compound & symmetry & case & experimental value & method & remark & result \\
\hline
Ba$_2$Li$_2$PSb & No. 187 & (11$\bar{2}$0) slab, film thickness 9.4 Å & - & DFT-r2SCAN & - & electron affinity 1.9 eV \\
Ru$_3$Ge$_7$ & No. 229 & neutral V$_{Ru}$, 40-atom supercell, Ge-rich conditions & - & DFT (LDA) & doubtful: it includes the strain energy of another functional's geometry & formation energy 1.0 eV \\
AuLaS$_2$ & No. 57 & As$_{S}$ (5-fold site), 1-in-16 replacement & - & DFT-r2SCAN & - & substitution energy 2.6 eV \\
Al4PAs3 & I-42m & - & - & DD-r2SCANH & - & calculated widest gap near the Fermi level 2.270 eV; calculated gap between filled and empty levels 2.270 eV \\
Ti$_2$Hf$_2$C$_3$N & No. 166 & neutral V$_{Hf}$, 32-atom cell, μ$_i$ = μ$_i$(pure element) & - & DFT-PBEsol & - & formation energy 8.8 eV \\
SnPb$_2$Mg$_2$S$_5$ & No. 160 & neutral V$_{S}$ (site 5 of 5), 30-atom cell, μ$_i$ = μ$_i$(pure element) & - & SOGGA & doubtful: it includes the strain energy of another functional's geometry & formation energy 2.7 eV \\
NiPdF$_6$ & No. 148 & - & - & DFT-PBEsol & - & calculated band gap 0.7 eV \\
Ga$_4$InPAs$_4$ & No. 44 & (100) slab, film thickness 8.1 Å & - & PBEsol+D3(BJ) & - & ionization energy 4.9 eV \\
Ta$_2$PbCdO$_7$ & No. 74 & - & - & DFT-PBEsol & - & volume 13 Å³ per atom \\
alpha′-gallium(III) sulfide & No. 9 & Sb$_{S}$ (site 1 of 3), 1-in-24 replacement & undoped Ga2S3 (monoclinic, Cc): band gap 3.05 eV (single crystal, 300 K, thermoreflectance) & B3PW91 & doubtful & calculated widest gap near the Fermi level 1.448 eV \\
InLiK$_2$As$_2$ & No. 64 & (110) slab, film thickness 9.9 Å & - & DFT-r2SCAN & - & electron affinity 2.6 eV \\
ferroelectric LiNbO3 & R3c & Ni substituting for Li, 1 in 8 & - & DFT-r2SCAN & - & net spin moment of the cell 1 μB; largest spin moment on one atom 1.524 μB \\
Cu$_2$Au$_8$Mn & No. 12 & (001) slab, film thickness 12.1 Å & - & DFT-r2SCAN & - & magnetic moment 0.4 μB per atom \\
Ga$_4$PAs$_3$ & No. 156 & neutral V$_{As}$ (site 2 of 6), 48-atom cell, μ$_i$ = μ$_i$(pure element) & - & r2SCAN+D3(BJ)-ATM & doubtful: it includes the strain energy of another functional's geometry & formation energy 3.9 eV \\
Fe8InGaAl6 & Fmmm & - & - & DFT-PBEsol & - & density of states within about 0.4 eV of the Fermi level 1.130 states/eV per atom; spin polarisation near the Fermi level -59.22 %; largest spin moment on one atom 0.820 μB; energy of mixing from Fe4GaAl3 and Fe4InAl3 in the Pmmm structure 7.404 meV/atom \\
Mo$_4$NbTaP$_6$ & No. 187 & neutral Mo$_{Ta}$, 48-atom cell, μ$_i$ = μ$_i$(pure element) & - & DFT-r2SCAN & - & formation energy 0.5 eV \\
Zn$_6$W & No. 225 & Ta$_{W}$, 1-in-4 replacement & - & DFT-r2SCAN & - & density of states within about 0.4 eV of the Fermi level 0.500 states/eV per atom \\
Hf2TiS5Se & Cm & sheet, 3 layers & - & HISS & - & ionization energy 6.9 eV \\
Co$_2$ZrY & No. 123 & Hf$_{Zr}$, 1-in-8 replacement & - & DFT-PBEsol & - & density of states within about 0.4 eV of the Fermi level 0.830 states/eV per atom; spin polarisation near the Fermi level -4.04 %; net spin moment of the cell 6.097 μB; largest spin moment on one atom 0.525 μB \\
MgAg2GeO4 & I-4 & - & - & MACE-MPA-0 (machine-learned potential) & doubtful: the cell is unstable against strain in DFT & elastic constant C11 90.64 GPa; elastic constant C12 95.39 GPa; elastic constant C13 73.35 GPa; elastic constant C33 94.60 GPa; elastic constant C44 7.69 GPa \\
Au$_3$Pd$_3$Mg & No. 176 & (10$\bar{1}$1) slab, film thickness 7.6 Å & - & DFT-HSE06 & - & work function 4.5 eV \\
VTi$_2$HfO$_8$ & - & (001) slab, about 10 Å thick, orientation given in the ordered crystal's axes, with sulfur in place of the outermost oxygen & - & DFT-PBEsol & - & magnetic moment 0.1 μB per atom \\
Co$_3$Ru & No. 187 & (11$\bar{2}$0) slab, film thickness 6.4 Å & - & DFT-r2SCAN & - & work function 4.5 eV \\
PtRh$_2$Ru & No. 119 & neutral Rh$_{Ru}$, 32-atom cell, μ$_i$ = μ$_i$(pure element) & - & PET-MAD-S 1.6 (machine-learned potential) & - & formation energy -0.3 eV \\